Task: estimate the DFT-LDA result for the lanthanum iron sulfide LaFeS<sub>3</sub> in No. 221.
Answer: net moment 0.52 μB per atom

Task: estimate the PBE+U result for Cu2V4O9 in P-3c1.
Answer: net moment 0.27 μB per atom

Q: What does SCAN give for MnCoAgSn in F-43m (+1.6% uniaxial strain along [111])?
A: The net moment is 1.49 μB per atom.

Task: estimate the GGA-PBE result for Mn<sub>2</sub>Fe<sub>3</sub> intermetallic in No. 12.
Answer: net moment 1.66 μB per atom

Q: What does WC give for NiAs-type CrSb in P63/mmc (+2% uniaxial strain along [11-20], other dimensions held)?
A: The net moment is 1.42 μB per atom.

Q: What does HSE give for the magnesium manganese selenide MgMn<sub>3</sub>Se<sub>4</sub> in No. 115?
A: The net moment is 0.00 μB per atom.

Task: estimate the r²SCAN result for the barium strontium manganese oxide BaSrMnO<sub>4</sub> in No. 33.
Answer: net moment 0.43 μB per atom

Task: estimate the GGA-PBEsol result for the magnesium manganese aluminum selenide Mg<sub>2</sub>Mn<sub>3</sub>AlSe<sub>8</sub> in No. 166 (+1% biaxial strain in the (11-20) plane).
Answer: net moment 0.85 μB per atom

Q: What does optB88-vdW give for fcc cobalt (-1.5% uniaxial strain along [110])?
A: The net moment is 1.59 μB per atom.
In the lab, unstrained Co (fcc, Fm-3m) shows a saturation moment per atom of 1.7 μB (approximate value).

Q: What does GGA-PBE give for the iron platinum germanide FePtGe<sub>2</sub> in No. 4 (+1.2% biaxial strain in the (001) plane)?
A: The net moment is 0.00 μB per atom.

Task: estimate the GGA-PBE result for the lanthanum yttrium cobalt phosphide LaYCo<sub>4</sub>P<sub>4</sub> in No. 12 (spins ferromagnetic).
Answer: net moment 0.30 μB per atom

Task: estimate the PBE+U result for Cs2Na3CoO4 in Ibam.
Answer: net moment 0.00 μB per atom

Task: estimate the GGA-PBEsol result for CrTiHfN3 in I4mm (+6.75% shear strain between [110] and [001]).
Answer: net moment 0.34 μB per atom

Q: What does AM05 give for the platinum chromium oxide PtCrO<sub>2</sub> in No. 12?
A: The net moment is 0.00 μB per atom.

Q: What does GGA-PBE give for CuGaO2 in P3m1?
A: The net moment is 0.00 μB per atom.

Q: What does HSE give for a sheet of MnPTe3 (+3% biaxial strain in its plane)?
A: The net moment is 0.20 μB per atom.

Task: estimate the r²SCAN result for FeCu3Co4Mn4Ni4 in I4mm (at 5 GPa).
Answer: net moment 1.58 μB per atom

Task: estimate the GGA-PBE result for lithium cobalt phosphate in No. 148.
Answer: net moment 0.43 μB per atom
Measurements on LiCoPO4 (olivine, orthorhombic, Pnma) find a saturation moment per atom of 0.5143 μB (along b, pulsed-field magnetization).

Task: estimate the GGA-PBE result for CsTiSSe in Pmm2.
Answer: net moment 0.25 μB per atom

Q: What does PBE+U give for the strontium nickel oxide Sr<sub>2</sub>Ni<sub>2</sub>O<sub>5</sub> in No. 55?
A: The net moment is 0.22 μB per atom.

Task: estimate the GGA-PBE result for FeCo2CSn in P4/mmm (+1.5% biaxial strain in the (001) plane) (remark: doubtful).
Answer: net moment 0.53 μB per atom

Q: What does PBE+U give for the cobalt rhodium oxide Co<sub>2</sub>RhO<sub>4</sub> in No. 8?
A: The net moment is 0.71 μB per atom.

Q: What does r²SCAN give for the vanadium niobium oxide VNbO<sub>4</sub> in No. 8?
A: The net moment is 0.33 μB per atom.

Task: estimate the PBE0 result for rhodochrosite (MnCO3) in R-3c.
Answer: net moment 0.00 μB per atom

Task: estimate the PBE+D3(BJ) result for Ga1 S2 Se2 V1 in No. 6 (+1.2% shear strain between [001] and [010]).
Answer: net moment 0.05 μB per atom

Task: estimate the PBE+U result for the bismuth iron aluminum oxide Bi<sub>2</sub>FeAlO<sub>6</sub> in No. 12 (remark: doubtful: the result may owe much to the strain of another method's geometry).
Answer: net moment 0.50 μB per atom

Task: estimate the PW91 result for Fe6GeSi in P4/mmm (+2% biaxial strain in the (001) plane).
Answer: net moment 1.57 μB per atom

Q: What does DFT-LDA give for FePtB in Fmmm (on the lattice of FeCoB)?
A: The net moment is 0.34 μB per atom.

Task: estimate the DFT-LDA result for nickel (remark: doubtful).
Answer: net moment 0.55 μB per atom
In experiments on it, the saturation moment per atom is 0.6 μB (bulk).

Task: estimate the GGA-PBEsol result for the palladium ruthenium silicide PdRuSi in No. 189 (on the lattice of PdNiSi).
Answer: net moment 0.03 μB per atom

Q: What does r²SCAN give for an atomically thin sheet of chromium trichloride?
A: The net moment is 0.00 μB per atom.

Task: estimate the GGA-PBEsol result for F2 N2 Si1 V1 in No. 6.
Answer: net moment 0.17 μB per atom